Simulation summary

Ca2HfTiN4 (Pmm2, orthorhombic) / HSE06 / calculated direct band gap 2.12 eV
Y2MgCu2 (P4/mbm) / r²SCAN, for the best-conducting or the mean polarisation / lowest plasmon energy ħω_p (highest-conductivity or averaged polarization) 12.62 eV
Li2SnBi (Fm-3m, cubic) / r²SCAN+rVV10 / mass density 6.55 g/cm³ / E_compound − E_competing phases 75 meV atom⁻¹ / cohesive energy E_c 2.66 eV per atom / DOS(E_F) 0.33 per eV per atom
Y3Cu3Sb4 (I-43d, cubic) / HSE06 / calculated energy gap 0.63 eV
TlCuSe (P4/nmm, tetragonal) / HSE06 / calculated energy gap 0.81 eV [experimental value: TlCuSe (P4/nmm): band gap 0.56 eV (polycrystal, doped, Arrhenius fit of Hall carrier density)]
CuHS (P21, monoclinic) / r²SCAN+D4 / magnetic moment 0.00 μB per atom
NaGa(SO4)2 (C2/m, monoclinic) / r²SCAN / formation energy -1.74 eV per atom
Ra2CuCd (R3m, rhombohedral) / isotropic Eliashberg theory in r²SCAN / isotropic Eliashberg T_c (r2SCAN) 0.0 K
Li4WO5 (P-1) / a learned potential, Reuss's bound at 300 K, on a structure that the potential relaxed and DFT didn't / Reuss-averaged bulk modulus B_R at room temperature (ML potential) 79.7 GPa
SrSnBi2 (P4/mmm, tetragonal) / r²SCAN+rVV10 / spectral bandwidth of optical hyperbolicity 0.00 eV / CIE 1976 a,b chroma 4 / L* value 90 / CIELAB a* -1 / colour coordinate b* 4 / lowest plasma energy E_p over electric-field directions 6.08 eV
AlWO4 (C2/m, monoclinic) / a symmetry test for polarity (on r²SCAN+U's structure) / ideal switching field 0.0 MV/cm
MgZnF4 (P21/c, monoclinic) / r²SCAN / formation energy -3.21 eV per atom